Simulation summary

When AlCdInTe4 [I-4] is calculated with DD-RSH-CAM with spin-orbit coupling, the calculated E_gap is 1.63 eV. Experiment gives LiO3V (C2/c) a band gap of 3.1 eV (powder, 295 K, diffuse reflectance). When LiO3V [R3c] is calculated with QSGW, the calculated E_gap is 4.81 eV. We ran r²SCAN on ordered Hf0.5Ti0.5Os [P4/mmm] and found that its calculated E_gap is 0.00 eV. When In2Se3 (R-3m) is measured, the band gap is 1.31 eV (β). We ran HSE on 3R β-In2Se3 and found that its calculated E_gap is 0.35 eV. We ran r²SCAN on WAl4 [Im-3m] and found that its calculated E_gap is 0.35 eV. We ran r²SCAN on NaPd3 [R-3m] and found that its calculated E_gap is 0.00 eV. When SnAs2S [Pmn21] is calculated with DD-RSH-CAM with spin-orbit coupling, the calculated E_gap is 0.75 eV. When N4NaScTi2 [R-3m] is calculated with DD-r2SCANH, the calculated E_gap is 1.98 eV.